Calculated properties

DFT-PBEsol predicts that neutral N_i in Au5Sb in R32 (24-atom cell, Au-rich) has an energy of formation of 2.9 eV.
DFT-PBE predicts that VNbO4 in Imm2 (remark: doubtful) has a DOS near E_F (about ±0.2 eV) of 0.174 states/eV per atom and a spin polarisation near the Fermi level of 85.49 %.
DFT-HSE06 gives a (11-20)-oriented SnSi2Ge3 surface in P3m1 (6.0 Å film, hydrogen-capped) a valence band maximum below the vacuum level of 5.1 eV.
DFT-PBEsol predicts that wurtzite cadmium(II) telluride has a V/N of 34 Å³/atom. In the lab, CdTe (F-43m) shows a volume of 34.01 Å³/atom (diffraction).
PBE+D3(BJ) predicts that neutral V_Ga (site 2 of 4) in Ga4TeSe2S in P3m1 (32-atom cell) has a mean outward displacement of first-shell atoms from the defect site of -0.216 Å and a greatest distance moved by any host atom of 1.574 Å.
DFT-PBEsol gives Te_Cl (next to 1 Li) in Cs2LiInCl4 in P4mm (1 in 16) a substitutional energy of 3.8 eV.
DFT-PBEsol gives a (100)-oriented GaAlP2 surface in Pmn21 (3.8 Å film) a valence band maximum below the vacuum level of 5.9 eV.
DFT-PBEsol predicts that neutral V_Hf in HfZrO4 (hafnium zirconate) in P21/m (24-atom cell, from the pure elements) has an energy of formation of 14.2 eV.
optB88-vdW gives Nb4WCN4 in P3m1 a DOS near E_F (about ±0.4 eV) of 0.222 states/eV per atom.
DFT-PBEsol gives a (100)-oriented Cd2SSe surface in P4/nmm (4.0 Å film) a surface energy per unit area of 0.4 J/m^2.
DFT-PBE predicts that La_Ca (6-fold site) in Ca3AsSb in Pmm2 (under -1% of biaxial strain in the (001) plane (on the ordered crystal's own axes), 8.33% La) (remark: doubtful: the moment doesn't fit the electron count, so bands are partly filled on this k-mesh) has a total spin magnetic moment of the cell of 0.853 μB and a highest spin moment of any atom of 0.077 μB.
WC predicts that neutral V_S (site 5 of 6) in CdHgS2 in P3m1 (36-atom cell, from the pure elements) has an energy of formation of 2.4 eV.
DFT-PBE predicts that a two-dimensional crystal of AlInGa4Se6 (remark: doubtful: the cell and its end members may not have kept one structure) has a mixing enthalpy ΔH_mix with respect to AlGa5Se6 and AlIn5Se6 in the same 2D structure of 3.79 meV per atom.
PBE+D3 gives a (010)-oriented AlB3N2P2 surface in Cm (4.6 Å film) a CBM depth below vacuum of 5.0 eV.
DFT-PBEsol gives neutral Si_Sn (site 2 of 2) in GeSi2C2Sn in P3m1 (36-atom cell) a DOS near E_F (about ±0.4 eV) of 0.126 states/eV per atom.
PBE+D3(BJ) predicts that Bi2Te2S in R-3m has a V/N of 30 Å³/atom. Measurements on it find a volume of 32.48 Å³/atom (diffraction).
DFT-HSE06 predicts that a (001)-oriented α-cristobalite silicon(IV) oxide surface in P41212 (10.7 Å film) has a theoretical E_g^dir of 5.317 eV. Experiment gives bulk SiO2 (P42/mnm) an optical gap of 8.75 eV (single crystal, 290 K, optical absorption threshold).
PBE+D3(BJ) predicts that SnCuO2 in P4mm has an a of 3.859 Å, a length of lattice vector c of 4.059 Å, a ρ_calc of 5.887 g/cm^3, a nearest-neighbor distance averaged over all atoms of 2.035 Å and an average layer spacing d_avg of 4.059 Å.
HSE06@PBE predicts that the (001) surface of zincospiroffite (Zn2Te3O8) (5.8 Å film) has a valence band maximum below the vacuum level of 7.1 eV.
DFT-PBE predicts that Mn_W (site 4 of 4) in W4Ni3 in Fmm2 (25% Mn) has an a of 3.768 Å, a unit cell dimension b of 3.769 Å, a length of lattice vector c of 26.35 Å, an average distance from the dopant site to its 12 nearest neighbors of 2.652 Å and a ΔV_atom/V_atom of -4.335 %.
DFT-PBE gives a (100)-oriented RuPdNiSi6 surface in I4mm (3.9 Å film) a DOS near E_F (about ±0.2 eV) of 0.540 states/eV per atom.
DFT-PBE gives the (010) surface of SnSi3CGe3 in Cm (5.7 Å film) a nearest-neighbor distance averaged over all atoms of 2.213 Å, a separation of the film's two opposite outermost atomic planes of 4.905 Å and a shortest interatomic contact of 1.815 Å.
DFT-PBE gives Hg2ZnTe3 in C2 an a of 7.533 Å, a unit cell dimension b of 4.873 Å and a length of lattice vector c of 10.33 Å.
MACE-MPA-0 (machine-learned potential) gives In2Ga3Sb5 in Imm2 a Voigt–Reuss–Hill shear modulus of 22.16 GPa, a VRH Young's modulus of 57.16 GPa, a Poisson's ratio (Hill) of 0.290, an empirical-model Hv of 3.346 GPa, a polycrystalline longitudinal sound velocity of 3.723 km/s and a speed of sound (shear waves, polycrystal) of 2.025 km/s.
DFT-r2SCAN gives TaNb3N4 in Pmm2 a DOS near E_F (about ±0.4 eV) of 0.180 states/eV per atom.
DFT-PBEsol gives Al8C3Ge3 in Cm (remark: doubtful: it includes the strain energy of another functional's geometry) a ΔE_f of 0.1 eV/atom.
DFT-PBEsol gives Ga_Si in ThTc2Si2 in I4/mmm (under +1.6% of biaxial strain in the (001) plane (on the ordered crystal's own axes), 1 in 10) a DOS near E_F (about ±0.4 eV) of 0.884 states/eV per atom.
DFT-PBE gives Fe4Ni3 in C2/m an a of 15.98 Å, a unit cell dimension b of 4.071 Å, a length of lattice vector c of 2.462 Å, a ρ_calc of 8.299 g/cm^3, a nearest-neighbor distance averaged over all atoms of 2.438 Å and a conventional-cell β of 93.31 deg.
DFT-r2SCAN gives neutral W_Mo (site 2 of 2) in Zr3WMo2N6 in P1 (36-atom cell, from the pure elements) an energy of formation of 0.6 eV.
DFT-r2SCAN gives Pb4HfZrTi2O12 in Imm2 (remark: doubtful: it includes the strain energy of another functional's geometry) a ΔE_f of -2.7 eV/atom.
DFT-PBE gives As_Ge in PtGe2 (platinum digermanide) in Pnnm (1 in 16) a DOS near E_F (about ±0.4 eV) of 0.344 states/eV per atom.
DFT (LDA) predicts that Sr7Mg in P-6m2 has a ΔE_f of 0.0 eV/atom.